Computed values

[r2SCAN+rVV10] tetragonal SnPb3O4 (I4mm): calculated widest gap near the Fermi level = 1.019 eV, calculated gap between filled and empty levels = 1.019 eV
[r2SCAN+D3(BJ)] NbW2MoSe8 (Pmm2): lattice constant a = 3.342 Å, lattice constant b = 12.92 Å, lattice constant c = 5.787 Å
[PBE] monoclinic Hf2Ti2NbN5 (Cm), neutral titanium vacancy (site 2 of 2), 30-atom supercell, referenced to the pure elements (remark: doubtful: it includes the strain energy of another functional's geometry): defect formation energy = 2.37 eV
[LDA] MgZn2S3 (Cc), (010) surface, 5.7 Å film: surface energy = 0.71 J/m2
[r2SCAN] Ge(111), 9.8 Å layer with hydrogen surface passivation: electron affinity = 3.74 eV
[r2SCAN] CuAl2-type FeGe2 (remark: not the ground state): calculated band gap = 0.00 eV; vs measured: band gap 0 eV (metallic, no gap)
[PBEsol] hcp Re (P63/mmc), Zn substituting for Re, 1 in 36: substitution energy = 0.93 eV
[PBE] Pt2CuAl (P4/mmm), neutral Cu vacancy, 32-atom cell: density of states within about 0.4 eV of the Fermi level = 0.273 states/eV per atom
[PBEsol] PbSb2O6-type CaSb2O6 (P-31m), Ge substituting for Sb, 1 in 16: net spin moment of the cell = 1.001 μB, largest spin moment on one atom = 0.111 μB
[revTPSS] orthorhombic NaSi2N3(110) (Cmc21), 9.5 Å thick (remark: doubtful: it includes the strain energy of another functional's geometry): surface energy = 1.44 J/m2
[rVV10] trigonal WMoS3Se (P3m1), iron incorporated on the molybdenum sublattice, 1 out of 4 (remark: doubtful: it includes the strain energy of another functional's geometry): substitution energy = 2.71 eV
[LDA] Mo4S6TeSe (Cm), neutral S-on-Mo antisite (site 4 of 4), 24-atom cell, from the pure elements: defect formation energy = 4.64 eV
[RPBE] NbMo2 (Fmmm): calculated band gap = 0.00 eV
[PBE+D3(BJ)] γ-MgAgSb(110), 4.6 Å thick (remark: doubtful: it includes the strain energy of another functional's geometry): surface energy = 0.94 J/m2
[PBE] Tl (Im-3m), (111) surface, 5.7 Å film (remark: doubtful): surface energy = 0.27 J/m2; vs measured: Tl (phase not stated): mean surface energy 0.56 J/m² (553 K)
[MACE-MPA-0 (machine-learned potential)] CrMoN2 (P3m1): elastic constant C44 = 158.4 GPa, Poisson's ratio (Hill average) = 0.297